DFT results

According to r²SCAN+D3(BJ), In₂AsP in Cm, No. 8 has a volume of 26.7 Å³/atom. At the LAK level, MgNi₂Al in P6₃/mmc, No. 194 shows a volume of 14.2 Å³/atom. According to HISS, BaSrCuAg in F-43m has a volume of 32.0 Å³/atom. At the PET-OMat-S (machine-learned potential) level, SrScTe₃ in C2/m, No. 12 shows a volume of 37.6 Å³/atom. According to CHGNet 0.3.0 (machine-learned potential), CaMg₂N₂ in P3̄m1, No. 164 (uniaxially strained by -0.75% along [0001]) has a volume of 13.4 Å³/atom. According to r²SCAN+rVV10+SOC, Rb₂ZrClI₅ in I4mm, No. 107 has a volume of 40.3 Å³/atom. According to rMS-RPBEl, FeMn₃B₂ in Fmm2, No. 42 (biaxially strained by -1% in the (001) plane) has a volume of 8.4 Å³/atom. According to HSE, Mg₂TiGa in P4/mmm, No. 123 has a volume of 17.8 Å³/atom. At the PET-OMAD-S (machine-learned potential) level, Sn₄Ge₃PbSi₂ in R3m, No. 160 shows a volume of 28.5 Å³/atom. At the BEEF-vdW level, Rh₂ZnGa in P4/mmm, No. 123 shows a volume of 14.0 Å³/atom. According to PET-OMat-S (machine-learned potential), NbPd4 in I4/m (-1.5% biaxial strain in the (001) plane) has a volume of 15.5 Å³/atom. According to GGA-PBEsol, W₂TiSi₂C₅ in R3m, No. 160 (uniaxially strained by +2% along [0001]) has a volume of 11.9 Å³/atom. According to PBEsol+D3, Ga3AlPAs3 in Pmm2 (-0.75% uniaxial strain along [010]) has a volume of 22.1 Å³/atom. According to r²SCAN+D3(BJ), Sc₂Ga₂InN₅ in Immm, No. 71 has a volume of 10.8 Å³/atom. At the GGA-PBEsol level, CaZn₂P₂ in P3̄m1, No. 164 (biaxially strained by -3% in the (0001) plane) shows a volume of 17.7 Å³/atom. As measured, unstrained CaZn2P2 (P-3m1) has a volume of 19.31 Å³/atom (diffraction). According to HISS, Al₅As₄Sb in Imm2, No. 44 has a volume of 23.8 Å³/atom. At the r²SCAN level, ScNi₄Au in F4̄3m, No. 216 shows a volume of 12.8 Å³/atom. At the GGA-PBEsol level, KRb3In4Pb2Sn2 in I4mm shows a volume of 35.0 Å³/atom. At the r²SCAN level, hR24-WB₃ shows a volume of 9.2 Å³/atom. At the optB88-vdW level, GePtO4 in Cmmm shows a volume of 10.6 Å³/atom. According to PET-MAD-S 1.6 (machine-learned potential), ZrPdSn in F4̄3m, No. 216 (biaxially strained by -1% in the (111) plane) has a volume of 21.1 Å³/atom. In experiments on unstrained ZrPdSn (F-43m), the volume is 21.05 Å³/atom (diffraction). At the HSE12s level, SrCu2O3 in Pmmn shows a volume of 13.1 Å³/atom. At the MACE-MPA-0 (machine-learned potential) level, Hf2CP in P63/mmc shows a volume of 15.1 Å³/atom. At the mBEEF level, Co2RuAl3 in P4/mmm shows a volume of 11.9 Å³/atom.